First-principles data

rhombohedral SrTa2V2O11 in R-3m; DFT-r2SCAN; total magnetic moment per atom: 0.00 Bohr magnetons per atom
tetragonal Li2Pt4BiAsO8 in P4mm; PW91; m_e*: 0.41 m₀
rock-salt RbH in Fm-3m; HSE06@PBE; computed bandgap energy: 3.82 eV; vs observed: optical gap = 4.91 eV (at an unstated temperature, by optical transmission)
monoclinic CuCrHfSe4 in P2/m; DFT-PBE; largest local spin magnetic moment μ_spin: 2.661 μB